Calculated properties

With r²SCAN+D3(BJ)-ATM, we obtain for ScAlWO₆ (P3̄1c) an atomic volume of 10.4 A^3/atom. Calculations on BaVN₃ (Cmcm) (external pressure of 16 GPa) with DFT-r2SCAN yield an atomic volume of 13.7 A^3/atom. With MACE-MPA-0 (machine-learned potential), we obtain for Ba₄SrAu₂S₇O (Cm) an atomic volume of 27.0 A^3/atom. Calculations on LiTi₂C (Cm) with DFT-HSE06 yield an atomic volume of 15.1 A^3/atom. Calculations on AlGa₃O₆ (Cm) with DFT-r2SCAN yield an atomic volume of 10.3 A^3/atom. With DFT-PBEsol, we obtain for BaCuBi (P6̄m2) an atomic volume of 29.7 A^3/atom. As measured, BaCuBi (P63/mmc) has a volume of 30.43 Å³/atom (diffraction). With HISS, we obtain for Zr₂ZnAl₃ (R3̄m) an atomic volume of 17.2 A^3/atom. Calculations on AlB4P3As2 (R3m) with DFT-PBEsol yield an atomic volume of 13.9 A^3/atom. Calculations on HgCu₂Bi (Pmmn) with DFT-r2SCAN yield an atomic volume of 19.7 A^3/atom. Calculations on CaAs₂ (P2₁/m) with MS0 yield an atomic volume of 23.4 A^3/atom. Calculations on MgO (Fm-3m) with DFT (LDA) yield an atomic volume of 9.0 A^3/atom. Measurements on MgO (Fm-3m) find a volume of 9.35 Å³/atom (300 K, diffraction). With DFT-r2SCAN, we obtain for HIrSSe (R3m) an atomic volume of 18.6 A^3/atom.